First-principles data

SiSeH2 (space group Cm) / HSE06 hybrid DFT / computed min. direct gap: 2.960 eV
hexagonal ordered W0.25Mo0.75Se2 (space group P-6m2), +0.75% axial strain in the [11-20] direction / r2SCAN+rVV10 / strain energy per atom: 0.627 meV atom⁻¹ / uniaxial stress σ (positive in tension): 1.288 GPa
tetragonal barium vanadium nickel arsenide (BaVNiAs2) (space group I-4m2) / TM / D(E) averaged from about 0.2 eV below to about 0.2 eV above E_F: 0.476 states/eV per atom / spin polarisation near the Fermi level: 58.75 % / largest single-site spin moment (m_max): 1.266 Bohr magnetons
Ta2Ru3Al (space group Cmmm) / GGA-PBEsol / D(E) averaged from about 0.2 eV below to about 0.2 eV above E_F: 0.632 states/eV per atom / Hill-averaged shear modulus G_H: 99.65 GPa / polycrystalline Young's modulus (Hill): 265.0 GPa / ħω_p (directional average): 3.863 eV / direction-averaged ρλ: 13.22 10⁻¹⁶ Ω m² / ν (Hill average): 0.330
tetragonal TaSb2N3 (space group P4/mmm) / HSE06 hybrid DFT / D(E) averaged from about 0.2 eV below to about 0.2 eV above E_F: 0.308 states/eV per atom
rhombohedral lithium sodium indium chloride (Li2NaInCl6) (space group R3), -2.4% equibiaxial strain in (10-10) / CAM-B3LYP / computed min. direct gap: 8.103 eV / strain energy per atom: 3.593 meV atom⁻¹ / mean in-plane stress σ_∥ (positive = tensile): -1.120 GPa
tetragonal Nb-Ru compound Nb5Ru (space group P4/mmm), ε = +1.6% along [100], all other strain components zero / r2SCAN meta-GGA (remark: without LO-TO splitting) / maximum zone-center phonon frequency (no LO-TO splitting): 243 cm^-1
tetragonal Mg2ZnSe2Te (space group I-4m2) / r2SCAN+SOC / heat of formation: -1.08 eV atom⁻¹
SrNiF6 (space group R-3m), -4.5% biaxial strain in the (11-20) plane, other dimensions held / r2SCAN meta-GGA / average nearest-neighbor distance: 1.849 Å / minimum first-shell distance around Ni: 1.752 Å / distance from nickel to the furthest atom in its first coordination sphere: 1.758 Å
trigonal cesium lithium indium fluoride (Cs2LiInF6) (space group P-3m1), sheared by +0.75% between the [11-20] and [0001] axes / PET-OMAD-S (machine-learned potential) / strain energy per atom: 0.013 meV atom⁻¹ / shear component of the stress tensor: 0.034 GPa
tetragonal BaNi2Ge2O7 (space group I4/mmm) / HISS (remark: not the ground state) / computed E_g: 2.99 eV
hexagonal NaAlAsH (space group P6_3mc) / GGA-PBEsol / heat of formation: -0.41 eV atom⁻¹
BaSr3Ga4In4 (space group Pm) / r2SCAN meta-GGA / heat of formation: -0.56 eV atom⁻¹
tetragonal CdSiBi2 (space group I-42d), -2% axial strain in the [100] direction / PET-OMat-S (machine-learned potential) / minimum optical phonon frequency ω_min at the Γ point (imaginary modes negative): 10.69 cm^-1
tetragonal Au-In compound AuIn2 (space group I4/mcm) / HSE06 hybrid DFT / mean atomic volume: 22.3 Å^3/atom [measured: AuIn2 (Fm-3m): volume = 22.91 Å³/atom (diffraction)]
monoclinic potassium lead sulfide (K2Pb2S3) (space group C2/m) / rVV10 (remark: doubtful: it includes the strain energy of another functional's geometry) / heat of formation: -0.88 eV atom⁻¹
tetragonal V-Ni-Pt compound VNiPt2 (space group P4/mmm) / PET-OMat-S (machine-learned potential) / heat of formation: -0.40 eV atom⁻¹
rhombohedral BaCaSe2O6 (space group R-3) / r2SCANh+SOC / computed min. direct gap: 5.775 eV
monoclinic strontium calcium lead selenide (SrCa2PbSe4) (space group P2/m) / PET-MAD-S 1.6 (machine-learned potential) / heat of formation: -1.92 eV atom⁻¹
monoclinic Li2Tl2STe3 (space group C2), +1% equibiaxial strain in (001) / rev-vdW-DF2 / minimum optical phonon frequency ω_min at the Γ point (imaginary modes negative): 38.19 cm^-1
monoclinic ordered Sn0.5Ge0.5Se2 (space group C2/m) / rVV10 (remark: doubtful: it relaxed to a cell whose proportions differ from the given one's by over 8%) / mean atomic volume: 25.2 Å^3/atom
cubic Mn-Ni compound MnNi7 (space group Fm-3m), -1.5% equibiaxial strain in (001) / HSE06 hybrid DFT / mean atomic volume: 11.2 Å^3/atom
orthorhombic ordered AlSe0.5S0.5 (space group Pmn2_1) / SCAN+rVV10 / mean atomic volume: 24.2 Å^3/atom
trigonal Al2BPAs2 (space group P3m1), +0.5% equibiaxial strain in (0001) / HSE06 hybrid DFT / computed min. direct gap: 1.092 eV